Computed values

BaAl2B2O7 (#155); r2SCAN meta-GGA; electron effective mass 0.54 m_e
C2Si3 (R-3m); DFT (PBEsol); V/N 11.5 Å³ per atom
KTlCl2 (#164); DFT (PBE); V/N 32.6 Å³ per atom
wurtzite magnesium telluride (#186), -0.5% isotropic strain within the (0001) plane; r2SCAN meta-GGA; V/N 33.5 Å³ per atom; vs expt.: unstrained MgTe (P63mc): volume = 33.00 Å³/atom (diffraction)
ScInAl2O6 (#146), ε_[0001] = -1.5%, uniaxial; DFT (PBE); avg. transverse strain εT 0.257 %
magnesium metatitanate (#12), +4.5% isotropic strain within the (001) plane; MACE-MPA-0+D3(BJ) (machine-learned potential) (remark: without LO-TO splitting); highest optical phonon frequency at Γ 794 cm^-1; vs expt.: unstrained MgTiO3 (R-3): highest zone-centre phonon = 714 cm⁻¹ (powder, 293 K, Raman spectroscopy)
Ti2CN (R-3m), +1% biaxial strain in the (0001) plane; DFT (PBE); calculated band-gap energy 0.00 eV
PbSrTi2O6 (#99), constrained to the BaSrTi2O6 lattice; DFT (PBEsol) (remark: doubtful); electron effective mass 0.66 m_e